DFT results

| formula | symmetry | system | functional | remark | calculated band gap [eV] | measured |
|---|---|---|---|---|---|---|
| In15AlSb16 | No. 8 | - | r²SCAN+rVV10 | - | 0.23 | - |
| Cs2CdSnTe4 | No. 121 | - | HSE | - | 1.60 | - |
| La2PbTe | No. 166 | - | HSE | - | 0.00 | - |
| SbAsTe3 | Cmc21 | - | HSE | - | 0.37 | - |
| Y3O4Br | No. 63 | - | HSE | - | 5.78 | - |
| Sr5Mn5O13 | No. 83 | - | HSE | - | 1.99 | - |
| Sc6GeS4 | Cmcm | - | r²SCAN | - | 0.00 | - |
| V | No. 229 | - | r²SCAN+rVV10 | - | 0.00 | band gap 0 eV (a metal, no gap) |
| ZnV2O6 | Pbcn | - | HSE | - | 3.49 | ZnV2O6 (C2/m): band gap 2.09 eV (powder, diffuse reflectance) |
| YRhO3 | Pnma | - | HSE | - | 2.68 | - |
| Zn2VN3 | Cmc21 | - | DD-RSH-CAM with spin-orbit coupling | - | 2.75 | Zn2VN3 (alloy, P63mc): band gap 2.15 eV (film, optical transmittance edge) |
| Sr7ScRh8Te8O48 | No. 5 | - | HSE | - | 0.28 | - |
| Mg2Rh | I4/mmm | - | OFR2 | - | 0.00 | - |
| Y4Ru4O13F | Imm2 | - | r²SCAN | - | 0.22 | - |
| β-GaAlO3 | - | - | r²SCAN+rVV10 | - | 4.24 | GaAlO3 (alloy, R-3c): band gap 6.45 eV (film, XPS energy-loss onset) |
| Zn3BeO4 | No. 121 | - | HSE | - | 3.38 | - |
| DyMg4O(BO3)3 | No. 8 | - | HSE | 4f levels left out | 5.98 | - |
| Rb4AuI3 | No. 65 | - | r²SCANh | - | 4.07 | - |
| MgZn4O5 | No. 36 | - | HSE | - | 3.01 | Mg0.2Zn0.8O (wurtzite, P63mc): band gap 3.58 eV (film, 300 K, UV-Vis transmittance and reflectance) |
| Ga2Ti2O7 | No. 14 | - | HSE | - | 5.03 | - |
| Pd4Te3Br4 | No. 2 | - | r²SCAN+rVV10 | - | 0.73 | - |
| La2CuInSe5 | No. 62 | - | HSE | - | 1.41 | - |
| La3BeInS7 | No. 173 | - | r²SCAN | - | 2.05 | - |
| rhombohedral C60 polymer (C) | - | - | r²SCAN+rVV10 | - | 0.80 | C (diamond, Fd-3m): band gap 5.4 eV (298 K) |
| CdIn2S4 | No. 227 | start: r²SCAN | GW (G0W0 from r²SCAN) | - | 2.34 | band gap 2.3 eV (spinel) |
| GaAlS3 | No. 9 | - | HSE | - | 3.34 | - |
| LiMgAlF6 | No. 150 | - | r²SCAN | - | 8.96 | - |
| Ti11O18 | No. 1 | - | r²SCAN+rVV10 | - | 0.00 | - |
| Sn2Sb2Te4S | No. 164 | - | HSE | - | 0.34 | - |
| BaGaBi2 | No. 66 | - | HSE06 with spin-orbit coupling | - | 0.00 | - |
| Cd2ZnTe3 | No. 9 | - | evGW0 | - | 1.99 | - |
| Sr20BiAu7O32 | No. 121 | - | r²SCANh | - | 1.25 | - |